Co2Fe3 (#69) (ε_biax = +1% in the (100) plane) was studied in MACE-MPA-0 (machine-learned potential), where its strain-induced change in total energy equals 1.349 meV per atom and its average in-plane stress (σxx + σyy)/2 (tensile > 0) equals 1.884 GPa. Al2LuLaO6 (#121) (pressure: 3 GPa) was studied in PBE+D3(BJ), where its directional harmonic mean hole mass ⟨1/mh*⟩⁻¹ equals 1.094 m_e. Ta2O5 (#65) ((010) biaxial strain, ε∥ = +2.4%, ε⊥ = 0) was studied in PBE0@PBE, where its calculated electronic band gap equals 4.4 eV. In experiments on unstrained Ta2O5 (Amm2), the band gap is 4.0 eV (powder, diffuse reflectance). Within MACE-MPA-0 (machine-learned potential), Zn3HgS2Se2 (#156) is found to have a B0 of 57 GPa. Sr4MgZr3O10 (I-4m2) was studied in PBEsol, where its ΔEf equals -3.0 eV/atom. Within MEAM (force field), Fe (#139) (ε_biax = -1% in the (100) plane) is found to have a strain-induced change in total energy of 2.384 meV per atom and an average in-plane stress (σxx + σyy)/2 (tensile > 0) of -3.297 GPa. Within LAK, NbTi4N5 (#12) is found to have a mean density of states in a window of roughly ±0.2 eV centred on EF of 0.408 states/eV per atom. A sheet of BaSn3O4 (on the lattice of PbSn3O4) was studied in HSE06@PBE, where its calculated electronic band gap equals 2.5 eV. Within MACE-MPA-0 (machine-learned potential), YGaAlN3 (Imm2) is found to have a V/N of 11 A^3/atom. TiZrPb2O6 (#107) was studied in revPBE, where its calculated min. direct gap equals 2.694 eV. Within HSE06, MgSnBi2 (R3m) is found to have a calculated electronic band gap of 0.0 eV. Within WC, VRuLa2O6 (#123) (pressure: 5 GPa) (remark: doubtful) is found to have a total magnetic moment per atom of 0.1 μB per atom. AlB5N6 (#38) was studied in GFN1-xTB (tight binding) (remark: doubtful: it relaxed to a cell whose proportions differ from the given one's by over 8%), where its calculated electronic band gap equals 1.1 eV. TaPd3 (#139) (at the lattice parameters of Pd3Cu) was studied in EAM (force field), where its Hill shear modulus equals 64.59 GPa, its isotropic Young's modulus in the Voigt–Reuss–Hill (VRH) scheme equals 182.9 GPa, its elastic stiffness c11 equals 380.5 GPa, its elastic stiffness c12 equals 350.6 GPa, its elastic stiffness c13 equals 345.7 GPa and its elastic stiffness c33 equals 418.4 GPa. Within PBEsol, Ga3InP4 (#8) (ε_biax = +3.6% in the (100) plane) is found to have a strain-induced change in total energy of 27.56 meV per atom and an average in-plane stress (σxx + σyy)/2 (tensile > 0) of 5.535 GPa. Within non-SCC DFTB+LJ (tight binding), h-BN (ε_[1-100] = -1.6%, uniaxial) (remark: doubtful: the cell may not be fully relaxed) is found to have a calculated min. direct gap of 3.469 eV. In experiments on BN (hexagonal (layered), P63/mmc), the smallest direct gap is 6.42 eV (film, 300 K, photocurrent excitation spectroscopy). TiHfO4 (#30) (ε_biax = -2.4% in the (001) plane) was studied in PBE, where its unit-cell edge length a equals 4.955 Å, its b equals 4.674 Å, its unit cell dimension c equals 5.893 Å, its crystal density equals 7.066 g/cm3, its average nearest-neighbor distance equals 1.908 Å and its shortest O–neighbor distance in the first coordination shell equals 1.847 Å. Experimentally, unstrained TiHfO4 (Pbcn) has a density of 7.21 g/cm³. Within PBEsol, PtTiSi2 (#31) is found to have a mean density of states in a window of roughly ±0.2 eV centred on EF of 0.434 states/eV per atom. CuAl3 (C2/m) was studied in LDA, where its V/N equals 14 A^3/atom. Pt2SSe3 (#6) was studied in PBE (remark: doubtful: it includes the strain energy of another functional's geometry), where its energy per atom referenced to the P21/m atomic arrangement equals 2.701 meV per atom. Within PBE, In6NP3Sb2 (#156) is found to have a ΔEf of 0.0 eV/atom. Within HSE06@PBE, a sheet of W3S5Se (+2.25% uniaxial strain along a shortest lattice vector) is found to have a calculated min. direct gap of 2.205 eV. CuAl2 (#164) ((0001) biaxial strain, ε∥ = +2%, ε⊥ = 0) was studied in r2SCAN (remark: doubtful), where its strain-induced change in total energy equals 8.122 meV per atom. Fe2OSe (#65) (ε_biax = +1% in the (001) plane) was studied in PBEsol, where its V/N equals 13 A^3/atom. Co6Nb7 μ phase (ε_biax = +0.75% in the (0001) plane) was studied in PBE, where its V/N equals 14 A^3/atom. Within PET-OMat-S (machine-learned potential), AlCo (#198) (ε_biax = +1.2% in the (111) plane) is found to have a V/N of 12 A^3/atom. Within PBEsol, GaIn3P3Sb (#6) is found to have a Debye temperature derived from elastic moduli of 274.7 K. A 2D form of SnGeSe2 (+2.4% equibiaxial in-plane strain) was studied in HSEsol, where its CBM depth below vacuum equals 3.9 eV. KScHf2O6 (I-42m) was studied in LDA (remark: doubtful), where its electron effective mass equals 4.08 m_e. HfO2 (#137) (ε_[001] = -1.2%, uniaxial) was studied in AM05, where its strain-induced change in total energy equals 1.668 meV per atom and its longitudinal stress in uniaxial tension (+) or compression (−) equals -3.949 GPa. NiCo3SiGe (#6) (ε_biax = +4.5% in the (010) plane) was studied in PBE, where its unit-cell edge length a equals 5.223 Å, its b equals 3.602 Å, its unit cell dimension c equals 7.505 Å, its crystal density equals 7.908 g/cm3, its average nearest-neighbor distance equals 2.352 Å and its shortest Si–neighbor distance in the first coordination shell equals 2.299 Å. Within LDA (VWN), rocksalt MnO (remark: not the ground state) is found to have a total magnetic moment per atom of 2.3 μB per atom.